r2SCAN meta-GGA run on defect chalcopyrite MnGa2Se4, biaxial ε∥ = -3.6%, (001) plane finished: atomic volume = 24.3 Å^3/atom; vs expt.: unstrained MnGa2Se4 (I-4): volume 24.76 Å³/atom (diffraction)
r²SCAN+D3(BJ)-ATM run on BeCd2Te3 (#36), constrained to the BeHg2Te3 lattice finished: computed VBM–CBM gap = 1.95 eV
MS-PBEl run on Y3AlSb4 (R3m) finished: effective mass of electrons = 0.14 m₀
GGA-PBEsol run on Ti3InSi2 (P4/mmm) finished: unscreened plasma energy averaged over polarisation directions = 3.962 eV, Drude ħω_p (ab-plane component) = 4.465 eV, unscreened plasma frequency along c = 2.688 eV, (ρλ)_avg over directions = 12.99 10⁻¹⁶ Ω m², ρλ figure of merit for basal-plane transport = 10.09 10⁻¹⁶ Ω m², c-axis resistivity scaling figure of merit (ρ0λ) = 30.59 10⁻¹⁶ Ω m²
r2SCAN meta-GGA run on Sb4GaNAs4 (#82), constrained to the In4GaNAs4 lattice finished: mean NN distance = 2.372 Å, mean distance between the Sb site and its first-shell neighbors = 2.215 Å
r²SCAN+SOC run on AgGaSSe (#24) finished: atomic volume = 23.1 Å^3/atom
vdW-DF-cx run on YTiIr2 (#123) finished: formation enthalpy = -0.83 eV per atom
HSE12s run on ordered Mg0.4Zn0.6Te (#119), ε_[110] = -0.75%, uniaxial finished: computed lowest direct band-gap energy E_dir = 2.525 eV
PET-MAD-S 1.6 (machine-learned potential) run on Hg3Be3Se4Te2 (#156) finished: lowest zone-center optical phonon frequency (negative if imaginary) = 20.01 cm⁻¹
MACE-MPA-0 (machine-learned potential) run on Ir2CoNi (#12), ε_[100] = +0.75%, uniaxial finished: lowest zone-center optical phonon frequency (negative if imaginary) = 100.6 cm⁻¹
HSE06 hybrid DFT run on ordered Sr0.5Ca1.5NF (#166) (remark: doubtful) finished: hole effective mass (harmonic mean over directions) = 2.025 m₀
LMBJ run on AgZn2AlS2O2 (Fmm2) (remark: doubtful) finished: hole effective mass (harmonic mean over directions) = 0.865 m₀
PET-MAD-S 1.6 (machine-learned potential) run on LiZn2GaCd (#119) (remark: without LO-TO splitting) finished: highest-frequency Γ mode without LO–TO splitting = 242 cm⁻¹
GGA-PBEsol run on Cs2PtS2 (#71) finished: lowest zone-center optical phonon frequency (negative if imaginary) = 47.69 cm⁻¹, average ε∞ = 6.049, orientationally averaged refractive index in the long-wavelength limit = 2.459
AM05 run on γ-TeO2 finished: computed VBM–CBM gap = 2.91 eV; vs expt.: TeO2 (α, P41212): optical gap 3.75 eV
mBEEF run on SnCGeSi5 (#25) finished: DOS near EF (about ±0.2 eV) = 0.056 states/eV per atom